DFT results

- Rb2TeBr3Cl3 in Cm: r2SCAN meta-GGA mean high-frequency relative permittivity 3.441, directionally averaged long-wavelength refractive index 1.855
- K4OBrI in I4mm: DFT (PBEsol) (remark: doubtful) mean high-frequency relative permittivity 2.918, directionally averaged long-wavelength refractive index 1.708
- lutetium bismuth oxide LuBiO4 in C2/c, #15: DFT (PBEsol) (remark: doubtful) mean high-frequency relative permittivity 7.364, mean κ_lat (T = 300 K) 3.664 W/m-K, isotropic average of the lattice thermal conductivity tensor at 300 K in the absence of isotopic disorder 3.665 W/m-K, directionally averaged long-wavelength refractive index 2.714
- Mg4GeSe3S2 in Cm: r2SCAN meta-GGA mean high-frequency relative permittivity 9.400, directionally averaged long-wavelength refractive index 3.066
- calcium aluminum tantalum oxide Ca2AlTaO6 in Fm-3m, #225: DFT (PBEsol) mean high-frequency relative permittivity 4.417, directionally averaged long-wavelength refractive index 2.102, birefringence (n_e − n_o) 0.000
- BrFrITl in P2/m, #10: DFT (PBEsol) mean high-frequency relative permittivity 3.891, directionally averaged long-wavelength refractive index 1.973
- chalcopyrite MgP2Si: DFT-LDA (remark: doubtful) mean high-frequency relative permittivity 8.887, directionally averaged long-wavelength refractive index 2.981 [experiment: electronic permittivity = 7.423 (single crystal, in the basal plane, ellipsometry)]
- Rb2PbBrI3 in Immm: r2SCAN meta-GGA mean high-frequency relative permittivity 3.731, directionally averaged long-wavelength refractive index 1.932